CuPt-ordered GaP0.5As0.5(11-20) surface, 3.9 Å thin film by DFT (LDA) => ionization energy 5.60 eV
1T-CrTe2 by DFT (LDA) => magnetic moment 0.79 μ_B/atom; vs experimental value: saturation moment per atom 0.7 μB (magnetisation)
cubic Mn3Ga(110) surface in Fm-3m, 4.0 Å thin film by DFT-r2SCAN (remark: not the ground state; doubtful) => spin polarization near EF 3.99 %, largest atomic spin magnetic moment 3.278 μB
HfNbN2 in P-6m2, (11-20) surface, 6.1 Å film by DFT-PBE => mean NN distance 2.101 angstrom, film thickness t from the outermost nuclear positions 4.517 angstrom, minimum atomic pair distance r_min 2.012 angstrom
NiCu2(111) surface in Fm-3m, 15.9 Å thin film by DFT-r2SCAN (remark: doubtful: it includes the strain energy of another functional's geometry) => specific surface energy 1.18 J m-2
AlS in P63mc, I substituting for S (site 1 of 4), 1 in 24 by PBE+D3(BJ) (remark: doubtful) => net spin magnetisation per cell 0.371 μB, largest atomic spin magnetic moment 0.013 μB
NiGe, (010) surface slab, around 10 angstroms thick, outermost nickel swapped out for platinum by DFT (LDA) => calculated bandgap energy 0.00 eV
NbGe2(001) surface in I4/mmm, 12.7 Å thin film by DFT-PBEsol => mean NN distance 2.668 angstrom, film thickness t from the outermost nuclear positions 10.84 angstrom, minimum atomic pair distance r_min 2.617 angstrom
NbW2Mo2C5 in P3m1, neutral tungsten-on-niobium antisite defect, simulation box of 40 atoms by DFT-r2SCAN => average outward displacement of the defect's nearest neighbors -0.036 angstrom, maximum change in position of a host atom 0.038 angstrom
ordered Mg0.2Zn0.8O in R-3m, neutral missing magnesium atom, 40-site supercell, all Δμ = 0 relative to the elemental phases by MACE-MPA-0+D3(BJ) (machine-learned potential) => defect formation energy 5.97 eV
FePI in Pmn21, neutral Cu interstitial, 24-atom cell by DFT-PBEsol => maximum change in position of a host atom 0.251 angstrom
Mo3TaS6Se2 in P3m1, neutral missing molybdenum atom (site 3 of 3), 36-site supercell, all Δμ = 0 relative to the elemental phases by DFT (LDA) (remark: doubtful: it includes the strain energy of another functional's geometry) => defect formation energy 6.84 eV
ordered Al0.5Ga0.5P0.75As0.25 in Amm2 by GFN1-xTB (tight binding) => volume 22.0 Å3/atom
ordered Hf0.4Zr0.6S2 in C2/m, 2D sheet, 1L by PBE+D3(BJ) => formation enthalpy -1.59 eV/atom
GeSeS in I212121 by PW91 => average electron effective mass 0.52 m0
ordered Mg3As1.5P0.5 in R-3m by DFT-PBEsol => formation enthalpy -0.45 eV/atom